According to MS1, ordered MgS₀.₂Te₀.₈ (#160) has a m_h* (harmonic average over directions) of 0.563 m_e.

According to DFT (PBEsol), AlSScSe₃Zn (#1) has a theoretical bandgap of 2.03 eV.

At the DFT (PBEsol) level, PtNiGe2Si2 (R-3m) (+2.4% uniaxial strain along [0001]) shows a mean atomic volume of 15.7 Å³ per atom.

According to DFT (r2SCAN), CoFeNbSi (#216) has a theoretical bandgap of 0.00 eV.

At the DFT (r2SCAN) level, Cu₅NiPt₂ (#139) (+2% biaxial strain parallel to (100)) (remark: without LO-TO splitting) shows a highest optical phonon frequency at Γ of 254 cm⁻¹.

According to hybrid DFT (HSE06), ordered Cs₀.₅K₀.₅LiSnS₂ (#8) has a theoretical E_g^dir of 2.361 eV.

According to PET-OMAD-S (machine-learned potential), Be₅Zr (#191) has a mean atomic volume of 10.2 Å³ per atom.

At the DFT (PBEsol) level, As₂Ca₂Sr (#164) shows a m_h* (harmonic average over directions) of 0.494 m_e, a G_VRH of 21.70 GPa, a VRH Young's modulus of 55.04 GPa, an elastic stiffness coefficient c11 of 72.24 GPa and an elastic stiffness coefficient c12 of 32.59 GPa.

According to DFT (r2SCAN), BaBiHgK (#216) has a lattice parameter a of 8.408 Å, a density of 6.548 g/cc and an average nearest-neighbor distance ⟨d_NN⟩ of 3.641 Å.

According to PBEsol+DMFT, MnCo2Al (Fm-3m) has a max. long-lived d moment (PM state) of 3.237 Bohr magnetons and a largest instantaneous d-shell magnetic moment of 3.460 Bohr magnetons.

According to hybrid DFT (HSE06), Bi₂Ga₃In₂P₃ (#160) has a formation energy of -0.15 eV atom⁻¹.

According to vdW-DF-C09, BrCsF₂ (#166) has a mean atomic volume of 22.3 Å³ per atom.

At the MACE-MPA-0 (machine-learned potential) level, SeSr₉Te₂ (#12) shows a mean atomic volume of 47.4 Å³ per atom.

According to DFT (PBEsol), magnesium boronitride (#123) (input space group Pmmm, No. 47) has a mean atomic volume of 10.7 Å³ per atom. When Mg3BN3 (P63/mmc) is measured, the volume is 12.46 Å³/atom (diffraction).

At the DFT (PBEsol) level, Sr2Au2PSb (Amm2) shows a mean atomic volume of 25.0 Å³ per atom.

According to DFT (r2SCAN), AsCu₂LaP (#107) has a theoretical bandgap of 0.00 eV.